r2SCAN run on orthorhombic Cd4MgHgZn2Te8 (#44) finished: electron effective mass m* = 0.09 m_0
vdW-DF run on cubic Li2RhGa (#216), neutral Rh antisite on the Ga site (RhGa), 32-atom simulation cell finished: average DOS within approximately ±0.4 eV of the Fermi level = 0.406 states/eV per atom
HSE06 run on PtAgCu5Al (R3m), (11-20) surface, 4.2 Å film finished: workfunction = 4.50 eV
HISS run on orthorhombic Sr2SnO4 (distrontium stannate) (#64), Sc substitutional on Sn (ScSn), doped with 25% scandium finished: calculated largest energy gap near the Fermi level = 4.760 eV, calculated energy gap between occupied and unoccupied states = 1.098 eV, net magnetic moment of the simulation cell (spin only) = 1 μB, maximum site-projected spin moment = 0.448 μB; vs experiment: undoped Sr2SnO4 (Cmce): optical gap = 4.6 eV (roughly, at an unstated temperature, by optical absorption)
PBEsol+DMFT run on orthorhombic RhCoNi4Al6 (#25) finished: largest screened d-shell local moment in the paramagnetic phase = 0.322 μB, largest instantaneous d-shell moment m_inst = 1.338 μB
r2SCAN run on monoclinic K2HOBr (#11), (100)-oriented surface, film thickness 6.3 Å finished: E_surf = 0.22 J m⁻²
PBEsol run on monoclinic In2MnZr2S6 (#12), (010)-oriented surface, film thickness 10.9 Å (remark: not the ground state) finished: maximum site-projected spin moment = 3.956 μB
r2SCAN run on benitoite-type BaSi4O9, Ru substitutional on Si (RuSi) (4-fold site), 1 out of 8 finished: calculated largest energy gap near the Fermi level = 1.542 eV, calculated energy gap between occupied and unoccupied states = 1.542 eV
PBEsol run on trigonal FeCo3Ni8 (#162), Au substitutional on Ni (AuNi) (next to 3 Fe and 9 Ni), 1 out of 24 finished: average DOS within approximately ±0.4 eV of the Fermi level = 1.103 states/eV per atom, spin polarisation near the Fermi level = -63.59 %, maximum site-projected spin moment = 2.731 μB
PET-OMat-S (machine-learned potential) run on trigonal Ga6P3AsSb2 (#156), Sn substitutional on Sb (SnSb) (site 2 of 2), 1 out of 6 finished: substitution energy E_sub = 0.52 eV
HSE06 run on InAlSe2 (R3m), neutral Se-on-Al antisite, 28-atom cell finished: calculated energy gap between occupied and unoccupied states = 0.000 eV
r2SCAN run on tetragonal Rh2ZnIn5 (#84), neutral Zn antisite on the In site (ZnIn) (2-fold site), vs. pure elements, 32 atoms/cell finished: E_form = 0.08 eV